{"formula": "MoSi2-type FeAl2", "sg": "I4/mmm", "xc": "WC", "V/N [Å^3/atom]": 12.6}
{"formula": "TaNb2VO10", "sg": "Pm", "case": "-2.4% uniaxial strain along [010]", "xc": "DFT-HSE06", "calculated smallest direct gap [eV]": 3.229}
{"formula": "InCu2ScO4", "sg": "#12", "case": "+3% strain along the [001] axis, no transverse cell relaxation", "xc": "DFT-PBEsol", "calculated energy gap [eV]": 1.06}
{"formula": "ordered Hf0.25Zr0.25Ti0.5O2", "sg": "#8", "xc": "r²SCAN+D3(BJ)-ATM", "enthalpy of formation [eV/atom]": -3.52}
{"formula": "In2Zn", "sg": "#140", "case": "+2.4% [001] uniaxial strain", "xc": "DFT-PBE", "near-Fermi-level density of states (DOS, window half-width ≈ 0.2 eV) [states/eV per atom]": 0.399, "E_strain [meV atom⁻¹]": 1.959, "uniaxial normal stress (compression negative) [GPa]": 1.260}
{"formula": "ordered HgSe0.4Te0.6", "sg": "#160", "xc": "Stillinger-Weber (force field)", "Voigt–Reuss–Hill shear modulus [GPa]": 15.73, "E_Hill [GPa]": 42.32, "elastic stiffness coefficient c11 [GPa]": 68.72, "elastic stiffness coefficient c12 [GPa]": 35.48, "elastic stiffness coefficient c13 [GPa]": 32.76, "elastic stiffness coefficient c33 [GPa]": 71.12}
{"formula": "zirconium chloride", "sg": "#13", "case": "(001) in-plane biaxial strain of -2.4%", "xc": "PET-OMat-S+D3(BJ) (machine-learned potential)", "V/N [Å^3/atom]": 26.8, "experiment": "unstrained ZrCl4 (P2/c): volume = 27.82 Å³/atom (diffraction)"}
{"formula": "Cu2SiPAs", "sg": "P4mm", "xc": "PET-OMat-S (machine-learned potential)", "lowest optical phonon frequency at Γ (imaginary shown as negative) [cm⁻¹]": -33.05}
{"formula": "Sn2PbBaO6", "sg": "#123", "xc": "LDA+U", "remark": "doubtful", "mh* (harmonic average over directions) [m0]": 1.401}
{"formula": "GaB3N2As2", "sg": "#25", "case": "at 2 GPa", "xc": "rVV10", "longest As bond length in the first coordination shell [Å]": 2.150, "relative volume variation [%]": -5.167}
{"formula": "HgZn2Sn3P6", "sg": "P-4m2", "case": "-1.5% biaxial strain in the (001) plane", "xc": "DFT-PBE", "unit cell dimension a [Å]": 4.024, "unit-cell parameter c [Å]": 17.66, "ρ_calc [g/cm³]": 5.069, "mean nearest-neighbor separation [Å]": 2.467, "min. Sn–1NN distance [Å]": 2.538, "longest Sn bond length in the first coordination shell [Å]": 2.547}
{"formula": "cobalt metal", "sg": "#225", "xc": "DFT-r2SCAN", "magnetic moment [μB/atom]": 1.83, "experiment": "saturation moment per atom = 1.7 μB (fcc, bulk phase value)"}